Calculated properties

PW91 gives Hg2Mg3S4Se (space group R3m) a calculated Eg (direct) of 0.515 eV.
MACE-MPA-0+D3(BJ) (machine-learned potential) predicts that GeO5SrTi (space group P21/c) (+2.4% (001) biaxial strain) has a V/N of 13.3 A^3/atom. When unstrained GeO5SrTi (P21/c) is measured, the volume is 12.75 Å³/atom (diffraction).